Calculated properties

With TASK, we obtain for V2O5 in Pmmn (on the lattice of Ta2O5) a calculated smallest direct gap of 1.539 eV. Experimentally, unstrained V2O5 (Pmmn) has a smallest direct gap of 2.3 eV (powder, diffuse reflectance).
Calculations on 2H-WTe2 with DFT-HSE06 yield a calculated smallest direct gap of 1.355 eV.
Calculations on brookite TiO2 in Pbca, #61 (shear strain of +4.5% between the [100] and [001] directions) with r²SCAN0 yield a calculated smallest direct gap of 4.971 eV, an energy relative to the unstrained cell of 8.003 meV/atom and a shear stress of 5.414 GPa. In experiments on unstrained TiO2 (brookite, Pbca), the band gap is 3.0 eV.
Calculations on Zn4Hg2Se2TeS3 in C2 with WC yield a calculated smallest direct gap of 0.447 eV.